DFT results

Formula	Space group	Case	Theory	Result	observed
La8Ge3Te4S	#166	-	r2SCAN+rVV10	magnetization M 0.0 μB per atom	-
2H-tantalum(IV) sulfide	-	NSP calculation	r2SCAN+rVV10	heat of formation -1.2 eV per atom	TaS2 (P63/mmc): formation enthalpy -354 kJ/mol (powder, Kubaschewski's thermochemical tables)
MgZr5N6	C2/m	-	PBEsol	shear elastic modulus 165 GPa; E 406 GPa	-
BaSr7Cr8O32	#1	-	evGW0	theoretical electronic band gap 5.8 eV	-
hexagonal diamond silicon	#194	-	an optimally tuned hybrid	theoretical electronic band gap 1.0 eV	band gap 1.2 eV (4-layer polytype, optical transmission)
Co4Ga3Ge (110)	#229	slab: large	r²SCAN	Ead of O using r²SCAN -0.113 eV	-
TaRu7	#187	-	PBEsol	shear elastic modulus 172 GPa; E 438 GPa	-
Hg2ZnTe3	#9	-	r2SCAN+rVV10	γ (most stable face and termination) 0.27 J/m²	-
NpPd3	#221	-	r²SCAN	max. atomic moment 3.23 μB; net magnetization 0.00 T; absolute value of the spin polarization at EF 0.00 %; ferromagnetic stabilization energy relative to the lowest competing magnetic order -31 meV per magnetic atom	ordered moment 2 μB (for Np, neutron diffraction)
B4C	Cm	-	r2SCAN, without spin-orbit coupling, averaged at 300 K, over all directions	mean hole effective mass mh* 0.58 m₀	-
Au5In	#155	-	r²SCAN	heat of formation -0.1 eV per atom	-
diindium triselenide	#1	NSP calculation	r2SCAN+rVV10	theoretical minimum direct band gap 1.14 eV	In2Se3 (phase not stated): smallest direct gap 1.42 eV (direct)
BaLu2Te4	#62	-	HSE06	theoretical minimum direct band gap 1.33 eV; theoretical E_gap with SO coupling 1.07 eV	-
Ba7W16O48Te	#1	-	r2SCAN+U	bulk modulus B0 91 GPa	-
La7Os4C9	C2/m	-	r²SCAN	theoretical electronic band gap 0.0 eV	-
Cr2Ta2O11	#166	-	r2SCAN+U+rVV10	shear elastic modulus 39 GPa; E 92 GPa	-
Mo5Ge3	#140	-	r²SCAN	transport spin polarisation Pt (negative for minority spin) 0.00 %; lowest Drude plasma frequency in any crystal direction 2.98 eV; largest principal value of the plasma frequency tensor 3.34 eV; ρλ figure of merit 17.3 10⁻¹⁶ Ω m²; best-axis ρλ product 14.7 10⁻¹⁶ Ω m²; product of bulk resistivity and mean free path along the least favourable axis 18.9 10⁻¹⁶ Ω m²	-
Fe3Al13	R3c	-	r²SCAN	shear elastic modulus 73 GPa; E 185 GPa	-
Ag16BiAl15Te8Se24 (1-10)	#1	-	r²SCAN	surface formation energy 0.4 J/m²	-
Ag6ZnGa (111)	#123	-	r²SCAN	workfunction 4.3 eV	-
Zr4Cu2In5 (510)	#12	-	r²SCAN	surface formation energy 1.2 J/m²	-
Cu2AlBSe4	#82	-	an optimally tuned hybrid with spin-orbit coupling	theoretical electronic band gap 2.8 eV	-
GeSiO4	P3121	B on Si's site	the study of a defect (r2SCAN, against HSE06's band edges, with one trapped carrier's self-interaction removed)	defect formation energy for a midgap Fermi level, minimized over the allowed atomic chemical potentials 1.05 eV	-
M-YTaO4	C2/c	interstitial Ru	the study of a defect (r2SCAN, against HSE06's band edges)	defect formation energy for a midgap Fermi level, minimized over the allowed atomic chemical potentials 3.00 eV; ruthenium interstitial defect formation energy relative to the pure element, with the Fermi level at midgap 3.00 eV	-